Calculated properties

When UCo₂ (Fd3̄m) is calculated with r²SCAN, the volume per atom is 13.6 Å^3/atom. When it is measured, the volume is 14.16 Å³/atom (diffraction).